Simulation summary

[r2SCAN+U] monoclinic Tl2HgNpBr8 (P2/m): energy of formation = -1.1 eV per atom
[r2SCAN] orthorhombic Ba8Au3In2 (Cmmm): mean Bader basin volume (Ba) = 35.5 Å³, mean Bader basin volume (Au) = 46.1 Å³, mean Bader basin volume (In) = 65.3 Å³
[r2SCAN] hexagonal La2Pd7Al12 (P-6): colour CIELAB (L*) = 77, colour CIELAB (a*) = -1, colour CIELAB (b*) = 2, colour CIELAB (C*) = 2
[r2SCAN+rVV10] rhombohedral CuSe3I (R-3m): electrons per atom (filled shells, Cu 3d) = 9.8, band centre from the valence band top (filled shells, Cu 3d) = -1.46 eV, electrons per atom (filled shells, Se 4p) = 4.1, band centre from the valence band top (filled shells, Se 4p) = -3.54 eV, electrons per atom (filled shells, I 5p) = 5.4, band centre from the valence band top (filled shells, I 5p) = -2.29 eV
[r2SCAN] orthorhombic NbV3Mn4 (Pmmm): site moments (Nb) = -0.85 μB
[r2SCAN] trigonal Sc3Cu2Zn (P-3m1): interband ε2 (3 eV) = 9.2, interband ε2 (5 eV) = 9.2
[r2SCAN+rVV10] CaLaCo (C2/m): calculated band gap = 0.0 eV
[r2SCAN shifted to the HSE06 gap] orthorhombic BaCuH3 (Cmc21): calculated onset above band gap = 0.28 eV, onset of direct absorption at 10 per μm = 3.01 eV, direct absorption at 589 nm = 0.00 per μm, efficiency of an ideal solar cell 0.5 μm thick by direct absorption = 8.7 %
[r2SCAN shifted to the HSE06 gap] RbSbB2O6 (Pmn21): onset of direct absorption at 1 per μm = 5.37 eV, calculated onset above band gap = 0.53 eV, onset of direct absorption at 10 per μm = 5.97 eV, direct absorption at 589 nm = 0.00 per μm, efficiency of an ideal solar cell 0.5 μm thick by direct absorption = 0.0 %
[r2SCAN] tetragonal V4FeRh (P4/mmm): absorption of a small sphere in water (400 to 700 nm) = 9.9 μm²/μm³, absorption of a small sphere in water (700 to 1350 nm) = 3.4 μm²/μm³
[r2SCAN+rVV10] orthorhombic TlPdUSe3 (Cmcm): nearest neighbours (Pd–Se) = 2.52 Å, nearest neighbours (U–Se) = 2.78 Å, nearest neighbours (Tl–Pd) = 3.30 Å
[r2SCAN] NaLiY2F8 (Cmcm): distance to the next valence band = 0.00 eV
[r2SCAN] monoclinic CrNb2Se4 (C2/m): mean interband ε2 from 800 to 2500 nm = 14
[r2SCAN+rVV10] tetragonal PtPb3Bi (P42/mnm): shear modulus = 18.9 GPa, Young's modulus = 50.9 GPa, Poisson ratio = 0.35, density = 12.6 g/cm³, hydrostatic bulk modulus = 56.6 GPa, universal anisotropy index = 0.28
[r2SCAN] Sc5Co4Ru (P4/mmm): colour CIELAB (L*) = 75, colour CIELAB (a*) = -2, colour CIELAB (b*) = 1, colour CIELAB (C*) = 2
[r2SCAN shifted to the HSE06 gap] langbeinite-type Tl2Mg2Mo3O12: onset of direct absorption at 10 per μm = 5.40 eV, direct absorption at 589 nm = 0.00 per μm, efficiency of an ideal solar cell 0.5 μm thick by direct absorption = 0.0 %
[r2SCAN] monoclinic Ni3AsP (P21/c): states at the Fermi level per eV per atom of its element (Ni 3d) = 0.37, states at the Fermi level per eV per atom of its element (As 4s) = 0.052, states at the Fermi level per eV per atom of its element (As 4p) = 0.29, states at the Fermi level per eV per atom of its element (P 3p) = 0.24
[r2SCAN] cubic TiMnRuSb (F-43m): mean electron mass = 0.61 electron masses
[r2SCAN+U] monoclinic KPbPu2Cl8 (P2/m): mean Bader charge (K) = 0.86 e, mean Bader charge (Pb) = 1.37 e, mean Bader charge (Pu) = 1.86 e, mean Bader charge (Cl) = -0.74 e
[r2SCAN] orthorhombic Sr6PdAu5 (Cmmm): interband ε2 (3 eV) = 5.7, interband ε2 (5 eV) = 3.9
[r2SCAN+U] tetragonal Cu2MnO4 (I41/amd): mean Bader basin volume (Cu) = 9.0 Å³, mean Bader basin volume (Mn) = 11.1 Å³, mean Bader basin volume (O) = 12.6 Å³
[r2SCAN] orthorhombic Sc2ZrPd4Ge4 (Immm): interband ε2 (0.5 eV) = 35, interband ε2 (0.75 eV) = 24, interband ε2 (1 eV) = 24, interband ε2 (1.25 eV) = 30, interband ε2 (1.5 eV) = 23, interband ε2 (2 eV) = 18
[r2SCAN shifted to the HSE06 gap] monoclinic BaSr2TeO6 (P21/c): refractive index at long wavelengths = 1.83, electronic permittivity = 3.35, refractive index at 589 nm = 1.86, birefringence at long wavelengths = 0.028, birefringence at 589 nm = 0.030, Abbe number = 46
[r2SCAN+U] monoclinic Sr2MnMoO6 (P21/c): mean Bader basin volume (Sr) = 15.9 Å³, mean Bader basin volume (Mn) = 9.3 Å³, mean Bader basin volume (Mo) = 8.3 Å³, mean Bader basin volume (O) = 13.2 Å³
[r2SCAN+rVV10] monoclinic C12H6Li2O4 (dilithium naphthalenedicarboxylate) (P21/c): electron density of states mass = 5.8 m_e, effective density of conduction states at 300 K = 3.5e+20 per cm³, distance to the next conduction band = 0.00 eV, hole mass = 3.5 m_e, hole density of states mass = 8.0 m_e, effective density of valence states at 300 K = 5.7e+20 per cm³
[r2SCAN] B20 rhodium monosilicide (P213): volume = 13 Å³ per atom [expt.: RhSi (P21/c): volume = 13.04 Å³/atom (diffraction)]
[r2SCAN+rVV10] triclinic CuC10N2H8I2Cl2 (P-1): electrons per atom (filled shells, C 2p) = 2.8, band centre from the valence band top (filled shells, C 2p) = -5.36 eV, electrons per atom (filled shells, I 5p) = 4.9, band centre from the valence band top (filled shells, I 5p) = -1.73 eV, electrons per atom (filled shells, Cl 3p) = 5.6, band centre from the valence band top (filled shells, Cl 3p) = -1.82 eV
[r2SCAN] monoclinic SnTaSe2 (C2): permittivity at 633 nm (ε1) = 0.92, permittivity at 633 nm (ε2) = 10
[r2SCAN] orthorhombic CaMg5Au2 (Immm): interband ε2 (0.5 eV) = 90, interband ε2 (0.75 eV) = 56, interband ε2 (1 eV) = 33, interband ε2 (1.25 eV) = 20, interband ε2 (1.5 eV) = 17, interband ε2 (2 eV) = 11
[r2SCAN] Zr3NiIr2Al3 (P-62m): states at Fermi level with spin-orbit coupling = 0.42 per eV per atom, cohesive energy with spin-orbit coupling = 5.89 eV/atom
[r2SCAN] tetragonal Cs2EuP4O12 (I-4): site moments (Eu) = 6.82 μB
[r2SCAN] trigonal BiMgIrO6 (P-31c): nearest neighbours (Ir–O) = 1.93 Å, nearest neighbours (Mg–O) = 2.16 Å, nearest neighbours (Bi–O) = 2.18 Å